Computed values

| Crystal | Space group | System | Method | Remark | Result | measured |
|---|---|---|---|---|---|---|
| rock-salt CaS | Fm-3m | - | DFT-PBEsol | - | volume per atom 22.3 Å³/atom | volume 23.03 Å³/atom (diffraction) |
| N2TiZr | P-6m2 | at the lattice parameters of HfZrN2 | DFT-r2SCAN | - | density of states within about 0.2 eV of the Fermi energy 0.319 states/eV per atom; intraband plasma frequency ω_p (isotropic average) 3.990 eV; unscreened plasma energy in the basal plane 3.074 eV; ħω_p,c 5.372 eV; orientationally averaged ρλ figure of merit 15.66 10⁻¹⁶ Ω m²; basal-plane resistivity scaling figure of merit (ρ_0λ) 26.46 10⁻¹⁶ Ω m² | - |
| InN2Sc | R3m | pressurized to 10 GPa | DFT-PBEsol | doubtful | c-axis component of the lattice thermal conductivity tensor at 300 K 32.74 W/m-K | - |
| AlIn3P4 | P-4m2 | - | DFT-PBEsol | - | calculated min. direct gap 1.071 eV | AlIn3P4 (alloy, P63mc): band gap 2.05 eV (nanostructure, 300 K, cathodoluminescence) |
| C4HfTi3 | Pm-3m | - | DFT-r2SCAN | - | density of states within about 0.4 eV of the Fermi energy 0.138 states/eV per atom | - |
| AuTa | P4/mmm | - | PET-OMAD-S (machine-learned potential) | - | arithmetic mean of the Voigt and Reuss shear moduli 78.43 GPa; VRH-averaged elastic modulus E 208.4 GPa; elastic stiffness c11 279.7 GPa; elastic stiffness c12 147.8 GPa; elastic stiffness c13 168.5 GPa; elastic stiffness c33 299.9 GPa | - |
| cassiterite (O2Sn) | - | [001] axis strained uniaxially by +1% | DFT-PBEsol | - | volume per atom 12.2 Å³/atom | unstrained O2Sn (P42/mnm): volume 11.91 Å³/atom (diffraction) |
| Al2NP | R-3m | - | DFT-PBEsol | - | electrical resistivity at 300 K 26.9 uOhm cm | - |
| cubic InP | F-43m | - | DFT (LDA) | - | calculated min. direct gap 0.604 eV | band gap 1.3 eV (300 K) |
| Nb2CIn MAX phase | P63/mmc | - | DFT-r2SCAN | - | density of states within about 0.2 eV of the Fermi energy 0.427 states/eV per atom | - |
| Ta2AgAl5 | P4/mmm | - | PET-OMAD-S (machine-learned potential) | - | formation energy from the elements -0.13 eV atom⁻¹ | - |
| B2 AgMg | Pm-3m | - | DFT-PBEsol | - | volume per atom 17.7 Å³/atom | volume 17.64 Å³/atom (diffraction) |